crystal & space group & system & theory & remark & result & experiment \\
\hline
Ta2W(11-20) surface & P-3m1 & 9.1 Å thick film & r2SCAN+SOC & - & calculated E_g 0.00 eV & - \\
ordered Hf1.5Zr0.5MoGe2 & Amm2 & - & PET-OMat-S (machine-learned potential) & - & ΔH_f -0.62 eV per atom & - \\
V5Se2S2 & C2/m & neutral V-on-Se antisite, 27-atom cell, from the pure elements & MS-PBEl & doubtful: it includes the strain energy of another functional's geometry & energy of formation 3.07 eV & - \\
ordered Al2CS0.5Se0.5 & I-4 & Sb dopant on a Se site (Sb(Se)), 1 out of 8 & r2SCAN+rVV10 & - & total magnetization of the cell 1 μB; max. atomic spin moment m_s 0.247 μB & - \\
ordered Mg0.25Cd0.75Se0.25Te0.75 & Amm2 & neutral missing Se atom (V(Se)), 32-atom host supercell, chemical potentials taken from the elemental phases & PBEsol+D3(BJ) & doubtful: it includes the strain energy of another functional's geometry & energy of formation 3.17 eV & - \\
GeMnPr & P4/nmm & - & PBEsol+SOC & - & magnetic moment 1.37 Bohr magnetons per atom & - \\
RbMgBi & P4/nmm & - & r2SCAN meta-GGA & doubtful & hole effective mass (harmonic mean over directions) 0.445 m₀ & - \\
GeCu2O4 & C2/c & - & mBEEF & - & max. atomic spin moment m_s 0.685 μB & GeCu2O4 (I41/amd): ordered moment = 0.89 μB (for Cu, roughly, at 2 K, by neutron diffraction, on a powder) \\
niobium oxide dibromide (NbOBr2) & C2 & - & r2SCAN+D3(BJ) & - & ΔH_f -1.90 eV per atom & - \\
monoclinic double perovskite InNbO6Sr2 & - & - & MACE-MPA-0 (machine-learned potential) & - & ΔH_f -2.73 eV per atom & - \\
Fe2O9Sr3Ti & P-3m1 & - & HSEsol & - & max. atomic spin moment m_s 3.599 μB & - \\
SnTa3V4 & P4/mmm & neutral missing Ta atom (Va(Ta)) (site 3 of 3), 32-atom host supercell, chemical potentials taken from the elemental phases & HSE06 hybrid DFT & doubtful: it includes the strain energy of another functional's geometry & energy of formation 2.90 eV & - \\
La5B2N4O2 & P-1 & neutral La vacancy (6-fold site), 26-atom cell, from the pure elements & DFT (PBEsol) & doubtful: it relaxed to a cell whose proportions differ from the given one's by over 8% & energy of formation 3.08 eV & - \\
As2MoTa(10-10) surface & P-3m1 & 8.6 Å thick film & r2SCAN meta-GGA & - & D(E) averaged from about 0.2 eV below to about 0.2 eV above E_F 0.755 states/eV per atom & - \\
AuSb & Pnma & Bi dopant on a Sb site (Bi(Sb)), 1 out of 16 & DFT (PBEsol) & - & D(E) averaged from about 0.4 eV below to about 0.4 eV above E_F 0.372 states/eV per atom & - \\
AuMn2N(11-20) surface & R-3m & 4.3 Å thick film & r2SCAN meta-GGA & doubtful: it includes the strain energy of another functional's geometry & surface energy γ 1.55 J/m² & - \\